Within mTASK, Ba4RhAsBrCl (P2/m) (+1% uniaxial strain along [010]) is found to have a calculated minimum vertical band gap of 2.037 eV.
Within HSE06, Al5As3Sb2 (Imm2) (biaxially strained by +3% in the (001) plane, cell otherwise fixed) is found to have a calculated minimum vertical band gap of 1.546 eV.
TiSi3C4 (Amm2) (-2% biaxial strain in the (001) plane) was studied in M08-SO, where its calculated minimum vertical band gap equals 5.075 eV.
Within AM05, tetragonal SrC2 (I4/mmm) is found to have a calculated minimum vertical band gap of 2.298 eV.
TiIrSb (F-43m) (at the lattice parameters of TiIrBi) was studied in MGGAC, where its calculated minimum vertical band gap equals 1.867 eV. Experiment gives unstrained TiIrSb (F-43m) a smallest direct gap of 2.4 eV (powder, diffuse reflectance).
Within N12-SX, MgZn3O4 (P-4m2) is found to have a calculated minimum vertical band gap of 3.079 eV. Measurements on MgZn3O4 (alloy, P63mc) find a band gap of 3.83 eV (film, optical absorption).
Ba2SrCdS4 (P2/m) was studied in HSE06, where its calculated minimum vertical band gap equals 2.847 eV and its hole conductivity effective mass (directional harmonic mean) equals 0.646 m_e.
Within MS0, ZnAl2SnN4 (I-4) is found to have a calculated minimum vertical band gap of 2.018 eV.
Al3As2Bi (Imm2) was studied in PBEsol+D3, where its calculated minimum vertical band gap equals 0.611 eV.
Within DD-r2SCANH, BaSbAsO6 (P312) (at 4 GPa) is found to have a calculated minimum vertical band gap of 7.001 eV.
Within rVV10, BiNO2F6 (Cmmm) (at 1.5 GPa) is found to have a calculated minimum vertical band gap of 2.499 eV.
MgZn3S4 (P-43m) was studied in evGW0@PBEsol, where its calculated minimum vertical band gap equals 3.730 eV. Experiment gives Zn0.75Mg0.25S (alloy, P63mc) a band gap of 3.95 eV (film, 300 K, optical transmission).